Computed values

DFT (PBEsol) run on indium gallium telluride InGaTe3 (space group C2/m) finished: volume = 31 A^3/atom
DFT (PBE) run on calcium magnesium rubidium fluoride CaMgRb2F6 (space group Fm-3m), -1% uniaxial strain along [001] finished: D_calc = 3.644 g cm⁻³, mean nearest-neighbor separation = 2.255 angstrom, minimum distance from F to its nearest neighbors = 2.016 angstrom, longest F bond length in the first coordination shell = 2.275 angstrom, average lateral strain = 0.230 %
DFT (PBEsol) run on stage-1 EuC6 finished: D_calc = 4.942 g cm⁻³, mean nearest-neighbor separation = 1.624 angstrom, a = 4.315 angstrom, cell parameter along the c axis = 9.337 angstrom, average distance from the Eu site to its 12 nearest neighbors = 2.742 angstrom; vs experimental value: a = 4.314, c = 9.745 Å (powder)
CHGNet 0.3.0 (machine-learned potential) run on RhSn intermetallic (space group P63/mmc) finished: volume = 20 A^3/atom; vs experimental value: RhSn (P213): volume 16.92 Å³/atom (diffraction)